Simulation summary

According to DFT-r2SCAN, Li₆Mg₃Tl (space group P2₁/m, No. 11) has a computed band gap E_g of 0.00 eV.
According to DFT-HSE06, Pb₄RhSb₃O₁₃ (space group R3m, No. 160) has a computed band gap E_g of 1.38 eV.
At the DFT-HSE06 level, SmAgSe₂ (space group P4̄2₁m, No. 113) (remark: 4f levels left out) shows a computed band gap E_g of 1.81 eV.
According to DFT-HSE06, Cs₃B₃Se₁₀ (space group P1̄, No. 2) has a computed band gap E_g of 2.74 eV.
At the DD-r2SCANH level, AlSiCN (space group Pmn2₁, No. 31) shows a computed band gap E_g of 4.65 eV.
At the DD-r2SCANH level, post-perovskite magnesium metasilicate shows a computed band gap E_g of 9.00 eV. As measured, MgSiO3 (enstatite, Pbca) has a band gap of 8.8 eV (300 K, normal-incidence specular reflectance).
At the DFT-r2SCAN level, CaSc₄Rh₅ (space group P4/mmm, No. 123) shows a computed band gap E_g of 0.00 eV.
According to DFT-HSE06, Rb2W2O7 (space group P21/c) has a computed band gap E_g of 3.93 eV.
According to DFT-HSE06, arsenenic acid (space group P2₁/c, No. 14) has a computed band gap E_g of 5.52 eV.
According to DFT-HSE06, rubidium zinc phosphate (space group P2₁, No. 4) has a computed band gap E_g of 5.69 eV.
According to DFT-HSE06, Sb₃O₄Cl (space group P2/c, No. 13) has a computed band gap E_g of 3.81 eV.
At the DFT-HSE06 level, Na₂AlF₅ (space group Cmcm, No. 63) shows a computed band gap E_g of 8.75 eV.
According to DFT-r2SCAN, Sc₂Br₂Cl (space group C2/m, No. 12) has a computed band gap E_g of 0.74 eV.
At the DFT-HSE06 level, La₂W₂N₅H (space group Amm2, No. 38) shows a computed band gap E_g of 0.00 eV.
At the DFT-r2SCAN level, NdMn4Al8 (space group I4/mmm) (remark: 4f levels left out) shows a computed band gap E_g of 0.00 eV.
According to DFT-HSE06, Ag3TaS4 (space group P-43m) has a computed band gap E_g of 2.71 eV.
At the DFT-HSE06 level, K2Te2 (space group P63/mmc) shows a computed band gap E_g of 1.46 eV.
According to DFT-r2SCAN, Ca2HoBiMn4O12 (space group Pm) (remark: 4f levels left out) has a computed band gap E_g of 0.00 eV.
According to DFT-HSE06, Cd3TeSe2 (space group P3m1) has a computed band gap E_g of 0.99 eV.
At the DFT-r2SCAN level, ThUC₂ (space group R3̄m, No. 166) shows a computed band gap E_g of 0.00 eV.
At the DFT-HSE06 level, BiTeBr (space group Pmmn) shows a computed band gap E_g of 0.85 eV. When BiTeBr (polar trigonal layered, P3m1) is measured, the band gap is 0.6 eV (optical spectroscopy).
According to DFT-HSE06, GeO2 (space group Pa-3) has a computed band gap E_g of 3.15 eV. When GeO2 (rutile, P42/mnm) is measured, the band gap is 4.68 eV.
According to DFT-HSE06, CdAlSbTe (space group R3m) has a computed band gap E_g of 1.75 eV.
At the PBE0 level, ordered CaZr₀.₅Ti₀.₅SiO₅ (space group P1̄, No. 2) shows a computed band gap E_g of 5.85 eV.